delafossite AgGaO2 (R-3m, No. 166), zirconium dopant on a gallium site, 1 out of 7
functional: r²SCAN
a: 3.022 Å
c lattice constant: 19.02 Å
average distance from the dopant site to its 6 nearest neighbors: 2.100 Å
ΔV/V (per-atom volumes): 4.702 %

tetragonal Ca2MgAu (P4/mmm, No. 123)
functional: GGA-PBEsol
lowest zone-center optical phonon frequency (negative if imaginary): 96.16 cm^-1

chalcopyrite ZnSnN2 (I-42d, No. 122), (110) slab, film 8.4 angstroms in thickness
functional: HSE06
E_surf: 1.65 J m⁻²

CsAgZrF6 (P312), neutral Cs vacancy, 54-atom cell, from the pure elements
functional: r²SCAN
defect formation energy: 5.86 eV

CdHg2SeTe2 (C2)
functional: r²SCAN
harmonic mean of the directional hole effective masses: 1.784 m_0

tetragonal Ti5SbP2 (I4/mcm, No. 140)
functional: HSE06
remark: doubtful: it includes the strain energy of another functional's geometry
ΔHf: -1.09 eV atom⁻¹

Ba5Ge2Bi (I4/mcm), neutral Ge vacancy, 32-atom cell
functional: HISS
average DOS within approximately ±0.4 eV of the Fermi level: 0.437 states/eV per atom

trigonal HfZr4MoN6 (P3m1, No. 156), tantalum dopant on a zirconium site (site 1 of 4), 1 out of 16
functional: r²SCAN
a: 3.132 Å
c lattice constant: 16.40 Å
average distance from the dopant site to its 6 nearest neighbors: 2.193 Å
ΔV/V (per-atom volumes): 0.041 %

monoclinic VTaO4 (P21/c, No. 14), (001) slab, film 7.5 angstroms in thickness
functional: HSE06
largest on-site spin moment: 1.646 Bohr magnetons

Y2Cu2Ga (Immm), (100) surface, 8.2 Å film
functional: BEEF-vdW
average DOS within approximately ±0.2 eV of the Fermi level: 0.917 states/eV per atom

Sn3Ge3Se5Te (P1), neutral Sn-on-Ge antisite (next to 6 Se), 36-atom cell, from the pure elements
functional: PET-OMat-S (machine-learned potential)
defect formation energy: -0.45 eV

B1 SrO
functional: r2SCAN+rVV10
average volume per atom: 17.1 Å³/atom
lab value: volume 17.19 Å³/atom (298 K, diffraction)

hexagonal Y3CBi (P63/mmc, No. 194)
functional: r²SCAN
ΔHf: -0.69 eV atom⁻¹

cubic NiAlGe (F-43m, No. 216), palladium dopant on a nickel site, 1 out of 8
functional: PET-OMat-S (machine-learned potential)
ΔE_sub: -0.13 eV

tetragonal Ir2Pt (I4/mmm, No. 139), (100) slab, film 6.8 angstroms in thickness
functional: MS-B86bl
remark: doubtful: it includes the strain energy of another functional's geometry
E_surf: 2.81 J m⁻²

hexagonal ScCo6Ge6 (P6/mmm, No. 191)
functional: GGA-PBEsol
average volume per atom: 12.7 Å³/atom

orthorhombic Ga5PAs3Sb (Imm2, No. 44), (010) slab, film 4.0 angstroms in thickness
functional: SCAN+rVV10
CBM depth below vacuum: 3.82 eV

tetragonal RuAsO4 (I41md, No. 109), hydrogen dopant on an oxygen site (next to 2 As and 1 Ru), 1 out of 16
functional: OFR2
average DOS within approximately ±0.4 eV of the Fermi level: 0.389 states/eV per atom

PuRh3 (R-3m)
functional: MS-PBEl
remark: doubtful: a missing or small moment may come from starting with too little spin, or none
average DOS within approximately ±0.4 eV of the Fermi level: 3.478 states/eV per atom

Be2Zn4SSe5 (P3m1), neutral S-on-Se antisite (site 5 of 5), 48-atom cell, from the pure elements
functional: r²SCAN
defect formation energy: -0.19 eV

tetragonal Hf4RhCu (P4/mmm, No. 123)
functional: r2SCAN+SOC
average DOS within approximately ±0.2 eV of the Fermi level: 0.561 states/eV per atom

Ga2Al3N5 (R3m), neutral N vacancy (site 5 of 5), 40-atom cell
functional: r²SCAN
average outward relaxation of the first-neighbor shell around the defect: -0.027 Å
largest atomic shift in the host crystal: 0.141 Å

monoclinic Ga3AlN2As2 (Cm, No. 8), (010) slab, film 3.5 angstroms in thickness
functional: r²SCAN
E_surf: 0.11 J m⁻²

tetragonal Hf4CN3 (P4/mmm, No. 123), (110) slab, film 11.3 angstroms in thickness
functional: GGA-PBEsol
average DOS within approximately ±0.2 eV of the Fermi level: 0.279 states/eV per atom

monoclinic FePtNi (C2, No. 5), (001) slab, film 10.6 angstroms in thickness
functional: HSE03
remark: doubtful: it includes the strain energy of another functional's geometry
E_surf: 1.67 J m⁻²

tetragonal YNbSi (P4/nmm, No. 129)
functional: HSE06
remark: doubtful: it includes the strain energy of another functional's geometry
ΔHf: -0.74 eV atom⁻¹

orthorhombic In5Ga3As8 (Pmm2, No. 25), tin dopant on an arsenic site (site 1 of 6), 1 out of 16
functional: GGA-PBEsol
remark: doubtful
ΔE_sub: 1.24 eV

tetragonal CaRhN (P4/mmm, No. 123), (110) slab, film 12.6 angstroms in thickness
functional: r²SCAN
average DOS within approximately ±0.2 eV of the Fermi level: 0.371 states/eV per atom

Ti5IrGa2 (I4/mmm), neutral Ir-on-Ga antisite, 32-atom cell
functional: HSE06
average DOS within approximately ±0.4 eV of the Fermi level: 0.542 states/eV per atom

tetragonal CoNiCu (P4/nmm, No. 129), (100) slab, film 4.9 angstroms in thickness
functional: HSE06
remark: doubtful: it includes the strain energy of another functional's geometry
E_surf: 1.71 J m⁻²

WAl4 (P1), Pb substituting for W (11-fold site), 1 in 6
functional: r²SCAN
average DOS within approximately ±0.4 eV of the Fermi level: 0.275 states/eV per atom

Sr4Ti4O11 (Pmm2), P substituting for O (site 1 of 5), 1 in 22
functional: r²SCAN
a: 5.545 Å
lattice parameter b: 8.250 Å
c lattice constant: 5.551 Å
average distance from the dopant site to its 2 nearest neighbors: 2.363 Å
ΔV/V (per-atom volumes): 5.889 %